* PtN2O2 (space group R-3m): BEEF-vdW C33 21.40 GPa, C44 3.47 GPa, polycrystalline Poisson's ratio ν (Hill average) 0.254
* TiZr₂Te₆ (space group C2/m): BEEF-vdW volume 31 Å^3/atom
* Hf2ZrSSe5 (space group Cm): PET-OMAD-S (machine-learned potential) (remark: doubtful: it includes the strain energy of another functional's geometry) formation energy from the elements -1.4 eV/atom
* defect chalcopyrite Al₂HgTe₄: PBEsol (remark: without LO-TO splitting) top zone-centre optical mode 327 cm⁻¹
* GaBiO₃ (space group Cm): HSE06 unit cell dimension a 5.264 Å, b 5.232 Å, c 4.793 Å, ρ 8.233 g/cc, avg. NN distance r_NN 1.948 Å, conventional unit cell angle β 93.33 °
* Cd₂OTe (space group P3m1), under 1 GPa pressure: HSE06 calculated VBM–CBM gap 0.0 eV
* IrRu₅CrTi (space group Amm2), under 12 GPa pressure: PET-OMat-S (machine-learned potential) volume 13 Å^3/atom
* cesium sulfide (Cs₂S) (space group Fm3̄m): HSE06 calculated minimum direct band gap 3.474 eV
* AlCu (space group P6/mmm), constrained to the NiAl lattice: LDA DOS near E_F (about ±0.2 eV) 0.271 states/eV per atom
* SnZnTi₂ (space group I4̄m2): HSE06 B_0 117 GPa
* NbCd₂YO₆ (space group R3): GAM m_h* (harmonic average over directions) 2.264 m_e
* W₄Al (space group I4/m): EAM (force field) volume 16 Å^3/atom
* AlB₂N₃ (space group Cm), under 5 GPa pressure: r²SCAN+rVV10 (remark: without LO-TO splitting) top zone-centre optical mode 1339 cm⁻¹
* Ga₅InAs₆ (space group P3m1): PBEsol C44 30.86 GPa, polycrystalline Poisson's ratio ν (Hill average) 0.258, H_V (empirical estimate) 5.690 GPa, polycrystalline longitudinal elastic wave velocity v_l 4.639 km s⁻¹, aggregate shear-wave velocity V_S 2.651 km s⁻¹, θ_D from elastic constants 305.9 K
* Lu2Si2O7 (space group C2/m), +1.5% biaxial strain in the (100) plane: PET-MAD-S 1.6 (machine-learned potential) volume 13 Å^3/atom [measured: unstrained Lu2Si2O7 (C2/m): volume 12.51 Å³/atom (293 K, diffraction)]
* NbCo3Si4 (space group R3): TM (remark: doubtful: it includes the strain energy of another functional's geometry) formation energy from the elements -0.5 eV/atom
* AlInCu₂S₄ (space group I4̄2m): LDA volume 19 Å^3/atom
* RhMnTiGe (space group F4̄3m), under biaxial strain of +1.6% in the (001) plane: LDA (remark: without LO-TO splitting) top zone-centre optical mode 272 cm⁻¹
* ZrHf₃O₈ (space group P4̄m2), under biaxial strain of -2.25% in the (100) plane: PBEsol calculated minimum direct band gap 4.230 eV
* MgRh2NiC (space group P4/mmm): HISS B_0 225 GPa
* Sn₂VTa (space group I4mm), under 3 GPa pressure: HSE06 DOS near E_F (about ±0.2 eV) 0.644 states/eV per atom, average band velocity magnitude at E_F 3.267 10⁵ m/s
* Zn₂AuBa (space group R3̄m), constrained to the BaPdZn₂ lattice: TM DOS near E_F (about ±0.2 eV) 0.700 states/eV per atom, average band velocity magnitude at E_F 5.029 10⁵ m/s
* Sn₃Ge₂Pb (space group I4̄m2): r²SCAN ρ 6.155 g/cc, avg. NN distance r_NN 2.717 Å, unit cell dimension a 4.467 Å, c 19.16 Å, average distance from the Pb site to its 4 nearest neighbors 2.867 Å
* FeLaF₆ (space group Fm3̄m), under biaxial strain of +0.8% in the (110) plane: r²SCAN largest single-site spin moment (m_max) 4.199 μ_B, strain energy per atom 0.914 meV/atom, avg. in-plane stress (+ = tension) 0.931 GPa
* Au₈WNb (space group Cmmm): r²SCAN ρ 17.83 g/cc, avg. NN distance r_NN 2.862 Å, unit cell dimension a 4.071 Å, b 20.80 Å, c 4.073 Å, average distance from the Nb site to its 12 nearest neighbors 2.860 Å
* rutile SnO2 (space group P42/mnm), +3% biaxial strain in the (100) plane: LDA strain energy per atom 17.34 meV/atom, avg. in-plane stress (+ = tension) 7.881 GPa
* La6P2Se3S (space group C2): HSE06 DOS near E_F (about ±0.4 eV) 0.368 states/eV per atom
* ZrHfCa₂N₄ (space group P2/m): PET-OMat-S (machine-learned potential) formation energy from the elements -1.6 eV/atom
* NaOsO3 (space group R-3c): PBEsol wavenumber of the lowest-lying optical phonon at the Brillouin zone centre (negative if imaginary) 82.98 cm⁻¹
* Bi₂Mn₂Eu (space group P3̄m1): PBEsol (remark: not the ground state) DOS near E_F (about ±0.2 eV) 1.532 states/eV per atom, spin polarization near E_F -24.76 %, Hill shear modulus 9.69 GPa, Young's modulus (Voigt–Reuss–Hill average) 26.75 GPa, C11 49.88 GPa, C12 28.27 GPa
* CaInSeS (space group R3m): HSE12s calculated VBM–CBM gap 0.0 eV
* Sn₃Ge₂S₁₀ (space group P3̄m1), under biaxial strain of -2.4% in the (0001) plane: DSH calculated VBM–CBM gap 1.7 eV